DFT results

1. Ir1 P1 Zr1 in F-43m: r²SCAN volume 18.1 Å^3/atom
2. Heusler Ru2TaAl in Fm-3m: r²SCAN magnetic moment 0.00 μB per atom
3. B1 Na1 O8 S2 in P-4: r²SCAN theoretical Eg (direct) 7.01 eV
4. BiOI (bismuth oxide iodide) in P4/nmm: GGA-PBE volume 28.1 Å^3/atom; vs experiment: volume 24.34 Å³/atom (295 K, diffraction)
5. GaAl3N4 in I-42m: r²SCAN E_f -1.37 eV per atom
6. Sc2Fe3Ir in R-3m: r²SCAN magnetic moment 1.10 μB per atom
7. Ba13 In4 Ni2 in C2: r²SCAN E_f -0.18 eV per atom
8. Ca1 K1 Mn2 O5 in P4/mmm: r²SCAN E_f -2.29 eV per atom
9. Fe4 Sc1 Si2 in Pnnm, no spin: r²SCAN density ρ 6.30 g cm⁻³, energy of cohesion 4.71 eV per atom, Fermi-level density of states 1.45 per eV per atom
10. NaLi(BF4)2 in Amm2: r2SCAN0 E_f -3.25 eV per atom
11. Al3 H12 O12 V1 in P1: r2SCAN+rVV10 density ρ 2.93 g cm⁻³, decomposition energy ΔEd (compound minus competing phases) 31 meV per atom, energy of cohesion 4.63 eV per atom
12. cotunnite-type strontium hydride in Pnma: GGA-PBE theoretical VBM–CBM gap 3.14 eV
13. Cs2PtO2 in Immm: r²SCAN bulk modulus 60 GPa
14. C1 N2 O1 Th1 in P2_1/m: HSE theoretical Eg (direct) 4.34 eV
15. As1 Be2 Na2 P1 in P-6m2: HSEsol E_f -0.50 eV per atom
16. Br1 Rh1 Te1 in P2/m: r2SCAN+rVV10 volume 23.9 Å^3/atom
17. B1 Ni1 Ta1 in Cmcm: r²SCAN B0 273 GPa, shear modulus of elasticity 165 GPa, Young's modulus 411 GPa
18. As2 Ba1 Li1 Mn1 in I-4m2, double counting: fixed, kelvin: 600: PBEsol+DMFT at 600 K with a fixed double counting, paramagnetic paramagnetic DMFT band gap 0.0 eV, largest long-time local moment (z component, paramagnetic DMFT) 3.7 Bohr magnetons, largest equal-time local moment along one axis in DMFT 3.81 Bohr magnetons
19. Cd1 Mg3 Se4 in I-42m: HSEsol theoretical VBM–CBM gap 2.98 eV
20. CaSO4 in P-43m: r²SCAN E_f -2.24 eV per atom; vs experiment: CaSO4 (β): formation enthalpy -1420.8 kJ/mol (298 K)
21. As3 Ba2 Bi1 Mn2 in Imm2: r²SCAN density ρ 6.20 g cm⁻³
22. NaCrVF6 in P312: r2SCAN+U theoretical VBM–CBM gap 1.44 eV
23. Ba1 Cd2 Sb2 in P-3m1: r2SCANh volume 32.6 Å^3/atom
24. Sr2Zn2SnN4 in R-3m: HSE theoretical Eg (direct) 1.55 eV
25. ZnFeSiO4 in Imma: r2SCAN+U magnetic moment 0.00 μB per atom
26. Ir1 La1 Si2 in Cmcm: r²SCAN density ρ 8.26 g cm⁻³, energy of cohesion 6.11 eV per atom, Fermi-level density of states 0.459 per eV per atom
27. Ba3 Ca1 Nd2 Zn12 in Imm2: r²SCAN density ρ 5.76 g cm⁻³, decomposition energy ΔEd (compound minus competing phases) 7 meV per atom, Fermi-level density of states 0.78 per eV per atom
28. F6 K1 Rb1 Si1 in F-43m: DD-r2SCANH with spin-orbit coupling theoretical VBM–CBM gap 14.12 eV
29. Co1 Li3 Ni4 O8 in C2/m: r²SCAN density ρ 5.44 g cm⁻³, decomposition energy ΔEd (compound minus competing phases) 9 meV per atom, energy of cohesion 4.68 eV per atom, Fermi-level density of states 0.11 per eV per atom
30. Cu2 O2 Yb1 in I4_1/amd: r²SCAN bulk modulus 102 GPa
31. half-Heusler ScPdBi: GGA-PBE magnetic moment 0.00 μB per atom
32. O6 Sb1 Sc1 Sr2 in P2_1/c: an optimally tuned hybrid with spin-orbit coupling theoretical VBM–CBM gap 6.60 eV